{"formula": "monoclinic OsInOCl4", "sg": "C2/m, no. 12", "xc": "rVV10", "K0 [GPa]": 40}
{"formula": "O3-sodium cobalt oxide", "case": "+2% biaxial strain in the (0001) plane", "xc": "DFT-r2SCAN", "volume per atom [Å^3/atom]": 9.5}
{"formula": "rhombohedral Sb2S2Se", "sg": "R-3m, no. 166", "case": "at 3 GPa", "xc": "DFT (LDA)", "minimum optical phonon frequency ω_min at the Γ point (imaginary modes negative) [cm^-1]": 69.09}
{"formula": "rhombohedral Sn6Si3Ge", "sg": "R3m, no. 160", "case": "+1% uniaxial strain along [11-20], other dimensions held", "xc": "DFT-HSE06", "energy difference ΔE with respect to the unstrained lattice [meV atom⁻¹]": 1.139, "tension-positive uniaxial stress [GPa]": 1.241}
{"formula": "KLiSe", "sg": "P4/nmm", "xc": "PET-OMAD-S (machine-learned potential)", "ΔHf [eV/atom]": -1.22}
{"formula": "tetragonal nickel germanide", "sg": "P4/nmm, no. 129", "xc": "DFT-PBEsol", "ρλ figure of merit for basal-plane transport [10⁻¹⁶ Ω m²]": 13.43, "c-axis resistivity–mean free path product [10⁻¹⁶ Ω m²]": 10.74}
{"formula": "LaSbO4", "sg": "I41/a", "xc": "SG4", "minimum optical phonon frequency ω_min at the Γ point (imaginary modes negative) [cm^-1]": 70.28}
{"formula": "Zr4N3", "sg": "Cmmm", "xc": "DFT-r2SCAN", "electron-phonon coupling constant λ": 0.521, "electronic mean free path at T = 300 K [nm]": 5.154}
{"formula": "rock-salt barium oxide", "sg": "Fm-3m, no. 225", "case": "-1% biaxial strain in the (001) plane", "xc": "DFT-PBEsol", "energy difference ΔE with respect to the unstrained lattice [meV atom⁻¹]": 2.243, "average of the two in-plane principal stresses (tension taken as positive) [GPa]": -1.635}
{"formula": "BaSr3Te4", "sg": "P4/mmm", "xc": "DFT-PBEsol", "minimum optical phonon frequency ω_min at the Γ point (imaginary modes negative) [cm^-1]": 33.03}
{"formula": "CuSnAsSb", "sg": "R3m", "xc": "TM", "ΔHf [eV/atom]": 0.16}
{"formula": "HfAl2Mn3", "sg": "P4/mmm", "xc": "DFT-HSE06", "volume per atom [Å^3/atom]": 16.8}
{"formula": "tetragonal WPd3Cu2", "sg": "P4/mmm, no. 123", "xc": "DFT-PBEsol", "density of states N(E) averaged over approximately EF ± 0.2 eV [states/eV per atom]": 0.594, "Voigt–Reuss–Hill shear modulus [GPa]": 81.17, "E_Hill [GPa]": 215.8, "elastic stiffness c11 [GPa]": 338.4, "elastic stiffness c12 [GPa]": 121.7, "elastic stiffness c13 [GPa]": 186.9}
{"formula": "monoclinic Bi2S2Te", "sg": "C2/m, no. 12", "case": "+0.75% uniaxial strain along [100]", "xc": "HSE06+D3(BJ)", "volume per atom [Å^3/atom]": 27.2}
{"formula": "cubic Rh6Al2B", "sg": "Fm-3m, no. 225", "xc": "rev-vdW-DF2", "calculated band gap Eg [eV]": 0.00}
{"formula": "hexagonal lithium peroxide", "case": "+4.5% shear strain between [0001] and [11-20]", "xc": "DFT-PBEsol", "minimum optical phonon frequency ω_min at the Γ point (imaginary modes negative) [cm^-1]": 127.0, "average high-frequency dielectric constant": 3.160, "static refractive index n(0) averaged over directions": 1.778}
{"formula": "orthorhombic CsRbHgGeSe4", "sg": "I222, no. 23", "xc": "HSE12", "calculated band gap Eg [eV]": 2.90}
{"formula": "orthorhombic Ta5Pt", "sg": "Cmmm, no. 65", "case": "on the lattice of V5Pt", "xc": "DFT-r2SCAN", "remark": "without LO-TO splitting", "ω_max(Γ) [cm^-1]": 277}
{"formula": "orthorhombic Ti2PtAu", "sg": "Cmmm, no. 65", "xc": "DFT (LDA)", "calculated band gap Eg [eV]": 0.00}
{"formula": "tetragonal La2NbAsO8", "sg": "I-4m2, no. 119", "xc": "MS-PBEl", "remark": "doubtful", "harmonic average of the effective mass of holes over crystal directions [m_0]": 1.953}
{"formula": "trigonal Mn2NiPt9", "sg": "P-3m1, no. 164", "xc": "DFT-PBEsol", "energy relative to the composition-weighted average of MnPt3 and NiPt3 in their Pm-3m forms [meV atom⁻¹]": 9.963, "Hill-averaged Poisson ratio": 0.321, "longitudinal sound speed in the polycrystalline material [km/s]": 4.589, "polycrystalline shear wave velocity [km/s]": 2.355, "elastic Debye temperature θD [K]": 323.2}
{"formula": "tetragonal GdIr2Ga2", "sg": "I4/mmm, no. 139", "case": "+1% uniaxial strain along [001]", "xc": "DFT-PBEsol", "minimum optical phonon frequency ω_min at the Γ point (imaginary modes negative) [cm^-1]": 72.77}
{"formula": "trigonal PdAuNiSn2", "sg": "P3m1, no. 156", "xc": "PET-OMat-S (machine-learned potential)", "minimum optical phonon frequency ω_min at the Γ point (imaginary modes negative) [cm^-1]": 55.80}
{"formula": "cubic ErInCu4", "sg": "F-43m, no. 216", "xc": "PBEsol+SOC", "density of states N(E) averaged over approximately EF ± 0.2 eV [states/eV per atom]": 1.303, "maximum local spin moment [μB]": 2.401, "max. abs. orbital moment on a single atom [μB]": 3.358}
{"formula": "Cs2TeF4Cl2", "sg": "I4/mmm", "xc": "r²SCAN+D4", "remark": "without LO-TO splitting", "ω_max(Γ) [cm^-1]": 488}
{"formula": "KAu2PSe4", "sg": "I222", "case": "at 4.5 GPa", "xc": "SevenNet-l3i5 (machine-learned potential)", "remark": "doubtful: it relaxed to a cell whose proportions differ from the given one's by over 8%; without LO-TO splitting", "ω_max(Γ) [cm^-1]": 340}
{"formula": "monoclinic MgZnCd2Te4", "sg": "Cm, no. 8", "case": "-1.5% biaxial strain in the (010) plane", "xc": "DFT-r2SCAN", "remark": "without LO-TO splitting", "ω_max(Γ) [cm^-1]": 264}
{"formula": "HfRuBr6", "sg": "P-31m", "xc": "PET-MAD-S 1.6+D3(BJ) (machine-learned potential)", "ΔHf [eV/atom]": -1.34}
{"formula": "SrZnAsF", "sg": "P4/nmm", "xc": "PET-MAD-S 1.6 (machine-learned potential)", "volume per atom [Å^3/atom]": 19.2}
{"formula": "monoclinic bismuth niobate", "sg": "C2/c, no. 15", "xc": "RS-DDH", "calculated direct band gap [eV]": 3.943, "observed": "BiNbO4 (P-1): band gap 3.36 eV (powder, diffuse reflectance)"}
{"formula": "rhombohedral LaScS2", "sg": "R-3m, no. 166", "case": "on the lattice of LaYS2", "xc": "DFT-PBEsol", "remark": "without LO-TO splitting", "ω_max(Γ) [cm^-1]": 260}
{"formula": "NiCu2", "sg": "Cmcm", "xc": "PBEsol+DMFT", "calculated band gap Eg [eV]": 0.00}